Computed values

Formula  Space group  Functional  Remark  Result  experiment
AgCrNaO4  Pnma  r²SCAN+rVV10  -  volume 13.2 Å³ per atom  -
ClCuHgS  Pmc2_1  r²SCAN+D4, averaged at 300 K  -  mean hole mass 1.19 mₑ  -
Al3Ti2Zn  Cmmm  r²SCAN  -  density 4.33 g/cm³; energy above competing phases 0 meV/atom; cohesive energy 4.03 eV/atom; states at Fermi level 0.48 per eV per atom  -
CdLiNbPt  F-43m  GGA-PBE  -  density 10.40 g/cm³; energy above competing phases 128 meV/atom; cohesive energy 4.05 eV/atom  -
BiF6NaRb2  P2_1/c  r²SCAN  -  net moment 0.00 μB per atom  -
magnesium tungsten oxide  Pbcn  the Bethe-Salpeter equation (on r²SCAN's bands)  -  binding energy of the lowest singlet exciton by the Bethe-Salpeter equation 0.779 eV; height of the first bright exciton above the lowest singlet 105 meV; separation of the lowest singlet from the first that isn't dark 105 meV; total oscillator strength of the first bright exciton 1.55 per nm³; best-polarised oscillator strength of the first bright exciton 4.6 per nm³; height of the lowest singlet exciton above the lowest triplet 170.1 meV  -
lithium calcium germanate  I-42m  r²SCAN  -  calculated least direct gap 5.20 eV  -
Ag2HgI4  I-4  HSE  -  calculated band gap 2.23 eV  Ag2HgI4 (I-4): band gap = 2.45 eV (nanostructure, diffuse reflectance)
Ni2ScZr3  Pmc2_1  r²SCAN  -  energy above competing phases 10 meV/atom; states at Fermi level 0.53 per eV per atom  -
CLiN3Si  P3m1  a calculation of effective masses (r²SCAN on HSE06's structure, without spin-orbit coupling)  or more  hole mass in the heaviest direction 50 mₑ  -
H3Rh4  Fd-3m  r²SCAN  -  density 10.72 g/cm³; energy above competing phases 84 meV/atom; cohesive energy 4.04 eV/atom; states at Fermi level 0.55 per eV per atom  -
niobium dioxide chloride  Pnma  PBE+D3  -  net moment 0.00 μB per atom  -